Computed values

Task: estimate the r2SCAN result for monoclinic MgCd2Se2Te (space group #8).
Answer: lowest optical phonon frequency at Γ (imaginary shown as negative) 41.01 cm⁻¹, isotropic average of the lattice thermal conductivity tensor at 300 K 4.797 W/m·K and isotropic average of the lattice thermal conductivity tensor at 300 K in the absence of isotopic disorder 4.890 W/m·K

Task: estimate the r2SCAN result for Hf3TiC2N2 (space group P4/mmm).
Answer: average volume per atom 11.5 Å^3/atom

Task: estimate the PET-MAD-S 1.6 (machine-learned potential) result for trigonal RbLiTeI6 (space group #149).
Answer: G_VRH 6.70 GPa, Hill-averaged Young's modulus 16.59 GPa, c11 19.24 GPa, c12 6.24 GPa, c13 6.06 GPa and c33 19.92 GPa

Q: What does rSCAN give for Ti3ZrC4 (space group P-6m2)?
A: The density of electronic states g(E) within roughly 0.2 eV on either side of the Fermi level is 0.140 states/eV per atom.

Task: estimate the SevenNet-l3i5 (machine-learned potential) result for monoclinic MnCuP4 (space group #10).
Answer: E_form -0.29 eV atom⁻¹

Task: estimate the LDA result for orthorhombic ordered Hf0.75Ti0.25C (space group #47).
Answer: average volume per atom 11.5 Å^3/atom

Task: estimate the PBEsol result for rhombohedral InAl3AsSb3 (space group #160) (keeping the InAl3PSb3 lattice) (remark: without LO-TO splitting).
Answer: highest phonon wavenumber at q = 0 (without LO–TO splitting) 362 cm⁻¹

Task: estimate the PBEsol result for trigonal ordered Si0.5Ge0.5 (space group #164).
Answer: transverse elastic wave velocity in the polycrystal 3.674 km/s and Debye temperature from elastic constants 437.3 K

Task: estimate the rev-vdW-DF2 result for tetragonal Rb2CdF2I2 (space group #139) (under biaxial strain of -0.5% in the (001) plane).
Answer: average volume per atom 28.7 Å^3/atom

Task: estimate the PBEsol result for orthorhombic Cu2CdHfSe2Te2 (space group #42) (under biaxial strain of +0.5% in the (001) plane).
Answer: lowest optical phonon frequency at Γ (imaginary shown as negative) 35.03 cm⁻¹

Task: estimate the HISS result for tetragonal Ta2Nb2Fe (space group #139).
Answer: magnetic moment per atom 0.20 μB/atom

Q: What does PBEsol give for monoclinic NaLi3Be2TeS3 (space group #8)?
A: The E_form is -1.03 eV atom⁻¹.

Task: estimate the r2SCAN result for orthorhombic PbGe3 (space group #63) (remark: metallic, and in good metals electrons carry most of the heat; the lattice part leaves out scattering by electrons, so may be too high).
Answer: lowest optical phonon frequency at Γ (imaginary shown as negative) 33.78 cm⁻¹, isotropic average of the lattice thermal conductivity tensor at 300 K 14.72 W/m·K and isotropic average of the lattice thermal conductivity tensor at 300 K in the absence of isotopic disorder 15.18 W/m·K

Q: What does HSE06 give for cubic Pt7Cu (space group #225)?
A: The lowest optical phonon frequency at Γ (imaginary shown as negative) is 89.12 cm⁻¹.

Task: estimate the optB88-vdW result for hexagonal Cd2Al (space group #189).
Answer: average volume per atom 22.4 Å^3/atom

Q: What does PBEsol give for tetragonal ordered AlP0.5As0.5 (space group #115) (under 2 GPa pressure)?
A: The average volume per atom is 21.2 Å^3/atom.

Task: estimate the PBEsol result for Heusler MnCo2Ge (under 7.5 GPa pressure) (remark: without LO-TO splitting).
Answer: highest phonon wavenumber at q = 0 (without LO–TO splitting) 294 cm⁻¹

Q: What does optB86b-vdW give for triclinic CsYIn2I4Br2 (space group #1)?
A: The calculated band gap is 2.29 eV.

Task: estimate the r2SCAN result for tetragonal SrCa2AgN (space group #123).
Answer: average volume per atom 24.8 Å^3/atom

Q: What does PBEsol give for tetragonal ordered PtS0.5Se0.5 (space group #115) (uniaxial strain ∥ [110]: -3%, transverse dimensions constant)?
A: The lowest optical phonon frequency at Γ (imaginary shown as negative) is 97.01 cm⁻¹.

Q: What does PBEsol give for delafossite copper(I) gallium oxide (space group #166) (ε_[0001] = -0.8%, uniaxial)?
A: The average volume per atom is 10.9 Å^3/atom.
Measurements on unstrained CuGaO2 (R-3m) find a volume of 11.32 Å³/atom (diffraction).

Task: estimate the HSE06 result for rhombohedral LaFe2Si (space group #166) (remark: doubtful).
Answer: K_0 74 GPa

Task: estimate the HSE06 result for K2Ag2Cd2SeS3 (space group P1).
Answer: calculated band gap 2.81 eV

Q: What does r2SCAN+rVV10 give for orthorhombic MnAlF5 (space group #71)?
A: The average volume per atom is 12.0 Å^3/atom.
In experiments on MnAlF5 (Cmcm), the volume is 12.03 Å³/atom (diffraction).

Q: What does PBEsol give for tetragonal BeZnTe2 (space group #122)?
A: The average volume per atom is 24.8 Å^3/atom.

Q: What does HSE06 give for Sc2HfZn (space group P4/mmm)?
A: The density of electronic states g(E) within roughly 0.2 eV on either side of the Fermi level is 0.652 states/eV per atom, the mean magnitude of the group velocity on the Fermi surface is 3.137 10⁵ m/s, the G_VRH is 54.66 GPa, the Hill-averaged Young's modulus is 133.4 GPa, the c11 is 151.7 GPa and the c12 is 25.55 GPa.

Task: estimate the PBEsol result for TaCrC (space group P3m1) (+0.75% biaxial strain in the (11-20) plane).
Answer: calculated band gap 0.00 eV

Q: What does PBEsol give for rhombohedral Zn3In (space group #166)?
A: The average volume per atom is 17.3 Å^3/atom.

Task: estimate the MVS result for tetragonal MgCu2GeSe4 (space group #121).
Answer: average electron effective mass 0.19 m_0

Task: estimate the r2SCAN+D3(BJ) result for 2H-TaS2 (space group P63/mmc) (+3% uniaxial strain along [11-20]).
Answer: average volume per atom 19.6 Å^3/atom
As measured, unstrained TaS2 (P63/mmc) has a volume of 19.18 Å³/atom (diffraction).

Q: What does LDA give for Na2AuCl (space group Fm-3m)?
A: The lowest optical phonon frequency at Γ (imaginary shown as negative) is 80.18 cm⁻¹.

Q: What does PBEsol give for tetragonal Ti3VC2N2 (space group #99)?
A: The density of electronic states g(E) within roughly 0.2 eV on either side of the Fermi level is 0.383 states/eV per atom, the G_VRH is 207.7 GPa, the Hill-averaged Young's modulus is 504.4 GPa, the c11 is 576.3 GPa, the c12 is 206.0 GPa and the c13 is 119.4 GPa.